formula  space group  case  experiment  theory  remark  result
ZnRh₂Sr  No. 166  -  -  HSE03+SOC  -  calculated band gap 0.00 eV
ordered In₀.₂₅Al₀.₇₅P₀.₅As₀.₅  No. 160  +1% biaxial strain parallel to (0001)  -  DFT-HSE06  -  atomic volume 23.3 Å^3/atom
Pd₇Y  No. 225  -  -  DFT-r2SCAN  -  atomic volume 16.0 Å^3/atom
TiW₂Se₄Te₂  No. 156  fixed W₂CrSe₄Te₂ cell  -  PBEsol+SOC  -  DOS within ~0.2 eV of EF 0.456 states/eV per atom
InGaB2N4  Amm2  +2.4% uniaxial strain along [010]  -  PET-OMat-S+D3(BJ) (machine-learned potential)  -  atomic volume 9.4 Å^3/atom
ordered Si₀.₅Sn₀.₂₅Ge₀.₂₅  No. 9  -2% uniaxial deformation along [001]  -  DFT-HSE06  -  calculated direct band gap 0.881 eV; E_strained − E_unstrained 3.991 meV per atom; σ (uniaxial, tension positive) -2.666 GPa
cubic Ba2BiTaO6  Fm-3m  -  Ba2BiTaO6 (R-3): band gap = 3.2 eV (film, 40 nm, optical absorption)  evGW@r2SCAN  -  calculated direct band gap 4.367 eV
TaPO₅  No. 129  fixed TaSbO₅ cell  -  r2SCAN+D3(BJ)  without LO-TO splitting  highest optical phonon frequency at Γ 999 1/cm
ordered Cd₀.₅Zn₀.₅Te  No. 160  -  -  DFT-r2SCAN  -  cell parameter a 4.470 Å; lattice constant c 44.17 Å; calculated density 5.646 g/cm³; mean distance to the closest neighbouring atom 2.712 Å
AlYBa₂O₅  No. 74  -  -  MACE-MPA-0 (machine-learned potential)  -  lowest zone-centre optic mode frequency (negative when imaginary) -70.88 1/cm
PdFeMn₂  No. 25  at 4 GPa  -  DFT-HSE06  -  calculated band gap 0.00 eV
Ta3Nb3CN2  P3m1  -  -  r2SCAN-L  -  formation energy per atom -0.81 eV/atom
Ba₂P  No. 141  -  -  optB88-vdW  doubtful: it includes the strain energy of another functional's geometry  formation energy per atom -0.87 eV/atom
PdRuSc₂  No. 123  -  -  PET-OMat-S (machine-learned potential)  -  Voigt–Reuss–Hill shear modulus 53.20 GPa; Young's modulus E in the Hill approximation 139.1 GPa; elastic tensor component C11 213.4 GPa; elastic tensor component C12 73.82 GPa; elastic tensor component C13 80.97 GPa; elastic tensor component C33 185.3 GPa
In₂Al₃As₃Bi₂  No. 160  -  -  DFT-r2SCAN  -  lowest zone-centre optic mode frequency (negative when imaginary) 19.61 1/cm
Hf₆Se₅S  No. 189  -  -  DFT-PBEsol  -  B0 141 GPa
BNbO4  F-43m  -  -  SOGGA11  -  Voigt–Reuss–Hill shear modulus 36.31 GPa; Young's modulus E in the Hill approximation 99.91 GPa; elastic tensor component C11 165.7 GPa; elastic tensor component C12 118.2 GPa; elastic tensor component C44 48.32 GPa
ilmenite-type ZnGeO3  R-3  -  -  optPBE-vdW  -  atomic volume 10.4 Å^3/atom
Sc3Zr2TiCo6  Cmmm  -  -  DFT-r2SCAN  doubtful: two programs disagree under PBEsol  magnetic moment 0.29 μ_B/atom
Zr5Zn  P4/mmm  -  -  DFT-PBEsol  -  lowest zone-centre optic mode frequency (negative when imaginary) 62.83 1/cm
VAg₃Te₄  No. 215  -2% biaxial strain parallel to (110)  -  MN15-L  -  calculated direct band gap 0.860 eV
BiZnTi  No. 139  shear strain of +5.4% between the [110] and [001] directions  -  DFT-r2SCAN  -  lowest zone-centre optic mode frequency (negative when imaginary) 67.57 1/cm
Fe₂Sb  No. 129  -  -  DFT-r2SCAN  -  cell parameter a 4.017 Å; lattice constant c 6.048 Å; calculated density 7.943 g/cm³; mean distance to the closest neighbouring atom 2.552 Å; mean separation ⟨d⟩ between antimony and its 9 closest neighbors 2.782 Å
ordered AuIn₀.₅Al₀.₅SSe  No. 5  -3% biaxial strain parallel to (010)  -  DFT-r2SCAN  doubtful: two programs disagree under PBEsol  calculated band gap 2.12 eV
Mg2AsN3  Cmc21  on the lattice of Mg2SbN3  -  DFT-HSE06  -  calculated band gap 3.20 eV
CdCa₄Ba  No. 123  -1.5% biaxial strain parallel to (001)  -  AM05  without LO-TO splitting  highest optical phonon frequency at Γ 173 1/cm
ZrTe2  R-3m  -  -  rVV10  -  atomic volume 32.4 Å^3/atom
ordered Mg₀.₄Zn₀.₆S₀.₂Se₀.₈  No. 160  -1.6% biaxial strain parallel to (101̄0)  -  PBE0  -  calculated band gap 3.31 eV
MgZnCd5O7  Cm  -  -  AM05  doubtful: it includes the strain energy of another functional's geometry  alloy formation enthalpy from the Imm2 parent compounds MgZn₆O₇ and MgCd₆O₇ 4.948 meV per atom
AuAgCs₂Te₂  No. 187  +1% uniaxial deformation along [0001]  -  r2SCAN50  -  atomic volume 36.8 Å^3/atom
GaTi₄O₂S  No. 187  -  -  DFT-r2SCAN  -  DOS within ~0.2 eV of EF 0.661 states/eV per atom
YLaO₂H₂  No. 115  superlattice with 2/2 periodicity  -  DFT-HSE06  -  calculated band gap 4.41 eV